Simulation summary

Formula & Symmetry & System & Method & Remark & Result & expt. \\
\hline
CaSrAsI & Pmm2, #25 & Ag$_{\mathrm{Ca}}$ defect, +1% biaxial strain in the (001) plane (indexed on the ordered cell), 12.5% Ag doping & mBJ & - & net spin magnetic moment per cell 1 μ_B; largest local spin magnetic moment μ$_{spin}$ 0.165 μ_B & - \\
CuCoCr(010) slab & Imm2, #44 & 8.7 Å thick & DFT-LDA & doubtful: it includes the strain energy of another functional's geometry & surface energy σ 3.35 J m⁻² & - \\
In$_{6}$Sb$_{3}$PAs$_{2}$ & P3m1, #156 & - & GGA-PBE & - & formation enthalpy -0.14 eV per atom & - \\
indium(II) telluride & R3m, #160 & 2D slab, 1-layer slab & PET-MAD-S 1.6+D3(BJ) (machine-learned potential) & - & cleavage energy 0.30 J m⁻² & - \\
IrTiO$_{4}$(100) slab & Cmmm, #65 & 12.8 Å thick & GGA-PBEsol & - & vacuum work function 5.89 eV & - \\
palladium(111) slab & - & 11.2 Å thick & r²SCAN & - & DOS near E$_{F}$ (about ±0.2 eV) 2.078 states/eV per atom & - \\
wolframite-type magnesium wolframate & P2/c, #13 & - & GGA-PBE & - & lattice parameter along the a axis 4.737 angstrom; cell parameter along the b axis 5.757 angstrom; c lattice constant 4.970 angstrom; ρ$_{calc}$ 6.668 g/cm³; ⟨d$_{NN}$⟩ 1.887 angstrom; conventional-cell β 90.65 degrees & a = 4.689, b = 5.675, c = 4.928 Å (wolframite, powder x-ray diffraction, on the paper's own axes), density 6.89 g/cm³ \\
alpha-germanium(II) sulfide & - & 2D slab, 2 monolayers & DFT-LDA & - & conduction band minimum below the vacuum level 3.74 eV & GeS (Pnma): electron affinity 4.11 eV (photoemission ionisation energy minus band gap) \\
Li2ScAg2 & C2/m & - & PET-OMAD-S (machine-learned potential) & - & Hill shear modulus 21.04 GPa; E$_{Hill}$ 55.85 GPa & - \\
Sn$_{4}$Cu$_{3}$Au$_{4}$Pd & C2/m, #12 & Sn$_{\mathrm{Cu}}$ (q = 0) defect (site 1 of 3), cell size N$_{atoms}$ = 36 & r²SCAN & - & DOS near E$_{F}$ (about ±0.4 eV) 0.311 states/eV per atom & - \\
β-NaS & P63/mmc & neutral S interstitial, under +1% of biaxial strain in the (0001) plane, 32-atom cell, Na-rich & optB88-vdW & doubtful: it includes the strain energy of another functional's geometry & formation energy 2.81 eV & - \\
Hf2GaSb3 & P-4m2 & neutral B interstitial, 24-atom cell & GGA-PBE & - & DOS near E$_{F}$ (about ±0.4 eV) 0.348 states/eV per atom & - \\